First-principles data

Compound, Space group, Method, V/N [Å3/atom], measured
B2Re3Ti, "Fmm2, #42", r²SCAN, 11.6, -
B2Mg3N4, "I213, #199", r²SCAN, 12.6, -
CuPd2, "Immm, #71", r²SCAN, 13.9, -
Br6Cs2KSc, "Fm-3m, #225", r2SCAN+rVV10, 36.8, -
NaMnF3, P1, HSE, 13.4, NaMnF3 (Pnma): volume 12.76 Å³/atom (diffraction)
BiCsK2, "Fm-3m, #225", GGA-PBE, 44.4, -
MnSO3F2, P-1, r2SCAN+U, 14.2, -
MgTiNi2, Fm-3m, r²SCAN, 13.3, -